Computed values

GaBiO₂S in P4mm, tetragonal was studied in HSE06, where its mean atomic volume equals 16.1 Å^3/atom.

Ta5Sn in Cmmm was studied in rVV10, where its mean atomic volume equals 19.1 Å^3/atom.

half-Heusler RhTiSb was studied in PET-OMAD-S (machine-learned potential), where its mean atomic volume equals 18.6 Å^3/atom.

Within r²SCAN, half-Heusler NiTiGe in F4̄3m, cubic is found to have a mean atomic volume of 14.8 Å^3/atom.

PtTiSi in P6̄2m, hexagonal was studied in LDA, where its mean atomic volume equals 14.3 Å^3/atom.

Within HSE06, Al₂Co₃Ge₂ in Immm, orthorhombic is found to have a mean atomic volume of 12.5 Å^3/atom.

Within MS0, SnSiGe₂ in Pmm2, orthorhombic is found to have a mean atomic volume of 24.9 Å^3/atom.

wolframite nickel(II) tungstate was studied in GGA-PBEsol (remark: not the ground state), where its mean atomic volume equals 10.4 Å^3/atom. In the lab, it shows a volume of 10.65 Å³/atom (diffraction).

Within r²SCAN+SOC, In₂AuAgZr₈ in C2/m, monoclinic ((001) biaxial strain, ε = +3%) is found to have a mean atomic volume of 22.0 Å^3/atom.

Within PET-OMAD-S (machine-learned potential), HgCdMg₃SeTe₄ in Cm, monoclinic is found to have a mean atomic volume of 32.4 Å^3/atom.

Within optB88-vdW, FeLaGe₃ in I4mm, tetragonal is found to have a mean atomic volume of 19.4 Å^3/atom. In the lab, FeLaGe3 (I4mm) shows a volume of 19.01 Å³/atom (295 K, diffraction).

Nb₂YK₃O₈ in P3̄m1, trigonal was studied in GGA-PBEsol, where its mean atomic volume equals 17.4 Å^3/atom.